Simulation summary

rock-salt NbC (space group No. 225), using the NbN cell parameters / WC / density of states within about 0.2 eV of the Fermi level 0.353 states/eV per atom / mean Fermi velocity 8.326 10⁵ m/s
Lu2CH2 (space group I-4m2) / rSCAN / hole mass (harmonic mean over directions) 0.487 m_e
ordered Sn0.5Ge0.5N (space group No. 46), ε_biax = +0.5% in the (001) plane / DFT (PBE) / hole mass (harmonic mean over directions) 0.638 m_e / energy relative to the unstrained cell 0.400 meV/atom / mean in-plane stress, positive in tension 1.076 GPa
LiZr2S4 (space group C2/m), -2.4% biaxial strain in the (100) plane / DFT (PBEsol) / density of states within about 0.2 eV of the Fermi level 0.281 states/eV per atom / energy relative to the unstrained cell 12.31 meV/atom / mean in-plane stress, positive in tension -4.375 GPa
ordered Ge0.3Si0.7 (space group No. 8) / SevenNet-l3i5 (machine-learned potential) (remark: without LO-TO splitting) / highest zone-center phonon 450 cm⁻¹; vs experiment: Ge0.3Si0.7 (alloy, Fd-3m): highest zone-centre phonon 499 cm⁻¹ (film, Raman)
CdAl (space group R-3m) / AM05 / density of states within about 0.2 eV of the Fermi level 0.343 states/eV per atom / mean Fermi velocity 14.35 10⁵ m/s
TiNbSiGe (space group No. 25) / PET-OMAD-S (machine-learned potential) / volume 15.6 Å³ per atom
FeMn3Zn4 (space group P4/mmm) / PET-OMat-S (machine-learned potential) / bulk modulus 101 GPa